DFT results

* Pd₇Au₆Sn₃ (space group P4/mmm, No. 123), neutral interstitial carbon atom, 32-atom host supercell: TASK density of states within about 0.4 eV of the Fermi energy 0.320 states/eV per atom
* CeAl₂Ge₂ (space group P3̄m1, No. 164), (112̄0) slab, film thickness 6.4 Å: GGA-PBEsol density of states within about 0.2 eV of the Fermi energy 1.860 states/eV per atom, spin polarization ratio near the Fermi energy 77.35 %, largest atomic spin magnetic moment 0.906 Bohr magnetons
* Zn3S2Te (space group Imm2), (010) surface, 11.9 Å film: r²SCAN+SOC ionization potential (IP) 5.27 eV
* L21 Ni₂MnSn: GGA-PBEsol volume per atom 13.2 A^3/atom [measured: volume = 13.85 Å³/atom (diffraction)]
* Sc₃CuO (space group Cmcm, No. 63), (110) slab, film thickness 9.4 Å: HSE calculated band gap 0.00 eV
* Fr₂GeAs₂ (space group C2/c, No. 15): HSE calculated largest energy gap near the Fermi level 1.265 eV, calculated E_LUMO − E_HOMO 1.265 eV
* Sn₄S₆SeTe (space group R3m, No. 160): r²SCAN formation energy -0.42 eV atom⁻¹
* Ag7Au2Cu (space group Pm): r²SCAN density of states within about 0.4 eV of the Fermi energy 0.246 states/eV per atom
* Si₅GeC₄ (space group Imm2, No. 44): r²SCAN calculated band gap 0.00 eV
* WNi₄ (space group C2/m, No. 12), gold-on-nickel substitution, 1 of 24 replaced: HISS density of states within about 0.4 eV of the Fermi energy 0.438 states/eV per atom
* CaH4SeO6 (space group C2/c), neutral O vacancy (next to 1 Se), 24-atom cell: HSE average displacement of first-nearest-neighbor atoms away from the defect site -0.223 angstrom, largest atomic shift in the host crystal 0.354 angstrom
* Fe₂Si (space group P3̄m1, No. 164), cadmium-on-silicon substitution, 1 of 12 replaced: BEEF-vdW (remark: doubtful: it includes the strain energy of another functional's geometry) substitution energy E_sub 3.64 eV
* Ca₂Zn₂SiGe (space group P6̄m2, No. 187), neutral calcium monovacancy, 24-atom host supercell: r²SCAN density of states within about 0.4 eV of the Fermi energy 0.389 states/eV per atom
* SnGe₂ (space group I4₁/amd, No. 141), aluminum-on-tin substitution, 1 of 10 replaced: r²SCAN substitution energy E_sub -0.02 eV
* Ag₂Cu₃Al₈ (space group Cmmm, No. 65), (110) slab, film thickness 13.7 Å: MACE-MPA-0 (machine-learned potential) surface energy per unit area 0.85 J m⁻²
* TaNb₂W₂Mo (space group Amm2, No. 38), neutral niobium monovacancy (14-fold site), pure-element reservoirs, 24-atom supercell: PET-MAD-S 1.6 (machine-learned potential) defect formation energy 2.89 eV
* Hf₂ZrSn₂Se₁₀ (space group P1̄, No. 2), neutral selenium monovacancy (next to 1 Sn and 2 Zr), 30-atom host supercell: HSE06+D3(BJ) density of states within about 0.4 eV of the Fermi energy 0.148 states/eV per atom
* SnGe₃C₂ (space group P3m1, No. 156): GGA-PBEsol volume per atom 16.8 A^3/atom
* HfGaAl2 (space group I4/mmm), neutral Ga-on-Al antisite, 36-atom cell, from the pure elements: r²SCAN+D3(BJ)-ATM defect formation energy 0.00 eV
* Rh₄NiSi₂ (space group R3̄m, No. 166), (101̄1) slab, film thickness 10.3 Å: HSE magnetization M 0.31 μB per atom
* Na₄Se₃S (space group P3m1, No. 156): GGA-PBEsol D_calc 3.138 g/cc, mean NN distance 2.664 angstrom, unit-cell parameter a 4.604 angstrom, lattice parameter c 10.40 angstrom, mean nearest-neighbor distance dNN(Se) 2.407 angstrom, mean nearest-neighbor distance dNN(S) 2.313 angstrom
* Ti₂HfMoC₄ (space group C2/m, No. 12), (010) slab, film thickness 7.7 Å: HSE (remark: doubtful: it includes the strain energy of another functional's geometry) surface energy per unit area 3.39 J m⁻²
* Sc3ZnO (space group Pm-3m), neutral Sc vacancy, 40-atom cell, from the pure elements: r²SCAN defect formation energy 1.56 eV
* KBiSSe (space group R3m, No. 160), (112̄0) slab, film thickness 10.4 Å: HSE ionization potential (IP) 4.88 eV
* Sn₃SeTe₂ (space group P3̄m1, No. 164), (112̄0) slab, film thickness 4.4 Å: WC electron affinity χ 3.59 eV
* MoFeIr6 (space group P4/mmm): r²SCAN (remark: not the ground state) density of states within about 0.4 eV of the Fermi energy 0.688 states/eV per atom, spin polarization ratio near the Fermi energy 14.75 %, largest atomic spin magnetic moment 3.390 Bohr magnetons
* Mg₄Ag₃In (space group P4/mmm, No. 123), neutral silver monovacancy (site 2 of 3), 64-atom host supercell: LDA density of states within about 0.4 eV of the Fermi energy 0.280 states/eV per atom
* Sr₃Cr₂O₈ (space group R3̄m, No. 166), neutral strontium monovacancy (10-fold site), pure-element reservoirs, 26-atom supercell: r²SCAN (remark: doubtful) defect formation energy 5.21 eV
* RbHg₂InTe₄ (space group I222, No. 23), (010) slab, film thickness 13.2 Å: HSE mean NN distance 2.820 angstrom, distance between the top and bottom atomic planes of the slab 12.45 angstrom, shortest nearest-neighbor distance 2.640 angstrom
* MgLaYAl (space group F-43m), (110) surface, 10.6 Å film: GGA-PBEsol surface energy per unit area 1.06 J m⁻²
* Ti₄NiAl₇ (space group Immm, No. 71): GGA-PBEsol formation energy -0.46 eV atom⁻¹
* Ti₆CuGa₂ (space group P6̄2m, No. 189), neutral gallium monovacancy, pure-element reservoirs, 27-atom supercell: TM (remark: doubtful: it includes the strain energy of another functional's geometry) defect formation energy 3.26 eV